Computed values

With PBEsol, we obtain for the CuW(1 0 0) surface [P4/nmm, No. 129] (7.9 Å slab) an average nearest-neighbor distance ⟨dNN⟩ of 2.499 Å, a separation of the film's two opposite outermost atomic planes of 6.131 Å and a smallest interatomic separation of 2.461 Å.
With LDA, we obtain for the cubic titanium hydride(1 1 0) surface (13.9 Å slab) (remark: doubtful: it includes the strain energy of another functional's geometry) a surface formation energy of 1.98 J m-2.
With MACE-MPA-0 (machine-learned potential), we obtain for the (001) surface of Ni3Sn2Sb2 [C2/m] (5.1 Å film) a surface formation energy of 0.62 J m-2.
Calculations on NbS₂Se₂W [P3m1, No. 156] with optB88-vdW yield a mean density of states in a window of roughly ±0.4 eV centred on EF of 0.383 states/eV per atom.
Calculations on the C(Ge) defect (site 4 of 5) in Ge₇Si [Amm2, No. 38] (1 out of 28) with optB86b-vdW yield a computed E_gap (HOMO-LUMO) of 0.000 eV.
Calculations on a 2D form of MoSSe [P-3m1, No. 164] (5 layers thick) with PBE0@PBE yield a computed E_gap of 1.35 eV. In the lab, MoSSe (Janus 1H monolayer, P3m1) shows an optical gap of 1.75 eV (monolayer, 77 K, photoluminescence).
Calculations on the (100) surface of Cd2ZnSSe2 [I-4m2] (6.3 Å film) with r²SCAN yield an electron affinity (EA) of 3.87 eV.
With PBEsol, we obtain for the alumina(11-20) surface [R3m, No. 160] (6.0 Å slab) a VBM depth below vacuum of 6.71 eV.
With RPBE, we obtain for Al₁₁Mn₄ [P-1, No. 2] a computed E_gap (HOMO-LUMO) of 0.000 eV.
With PBE, we obtain for α-PbO2-type SnO2 [Pbcn] an enthalpy of formation of -1.55 eV atom⁻¹. Experiment gives SnO2 (cassiterite, P42/mnm) a formation enthalpy of -581 kJ/mol (298 K).
Calculations on a 2D form of BiS₃Sb [R3m, No. 160] (1L nanosheet) with HSE06@PBE yield a computed minimum direct band gap of 1.697 eV.
With revPBE, we obtain for the rock-salt lead selenide(1 1 0) surface [Fm-3m, No. 225] (10.8 Å slab) a VBM depth below vacuum of 4.00 eV.
Calculations on Rb₄S₄Se [P-43m, No. 215] with HSE06@PBE yield a computed E_gap of 1.87 eV.
With PBEsol, we obtain for the Bi(Te) defect (6-fold site) in GeSeSn₂Te₂ [P3m1, No. 156] (with 25% bismuth) a computed E_gap (HOMO-LUMO) of 0.000 eV.
Calculations on a neutral Pb vacancy in β-PbO [Pbcm] (32-atom cell) with rVV10 yield a mean outward NN displacement Δr around the defect of 0.484 Å and a largest host-atom relaxation distance of 1.637 Å.
Calculations on hafnon (hafnium silicate) with LDA yield an ε∞ (isotropic average) of 3.961. As measured, HfSiO4 (phase not stated) has an electronic permittivity of 3.8.
With PBEsol, we obtain for N substituting for C (site 3 of 4) in Sn2Si3C4Ge [Cm] (1 in 12) a ΔE_sub of -0.09 eV.
With PBE, we obtain for the Ge₃SiSn₂(0 1 0) surface [Cm, No. 8] (hydrogen-terminated film, 8.4 Å thick) (remark: doubtful: it includes the strain energy of another functional's geometry) an E_surf with the bulk solid and H₂ molecules as reference states of 0.346 J m-2.
Calculations on CuPt-type AlInP₂ with PET-OMAD-S (machine-learned potential) yield a V/N of 22.8 Å3/atom.
Calculations on the BaCaF₄(11-20) surface [R-3m, No. 166] (6.3 Å slab) with PW91 (remark: doubtful) yield a computed E_gap of 5.92 eV.
With WC, we obtain for the Bi(Se) defect (site 3 of 5) in a sheet of SSe₅Sn₃ (1 out of 15) (remark: doubtful) a total spin moment per cell of 0.911 Bohr magnetons.
With PBEsol, we obtain for Al₆As₅P [Pm, No. 6] an electron effective mass of 0.30 m_0.
With rVV10, we obtain for the S(Se)⁰ defect (next to 2 Ge and 1 Sn) in GeSSeSn [Pm, No. 6] (32-atom supercell, elemental reference states) a defect formation enthalpy ΔHf of -0.28 eV.
Calculations on the zinc-blende gallium antimonide(1 1 0) surface [F-43m, No. 216] (10.7 Å slab) with SevenNet-0+D3(BJ) (machine-learned potential) yield a surface formation energy of 0.59 J m-2.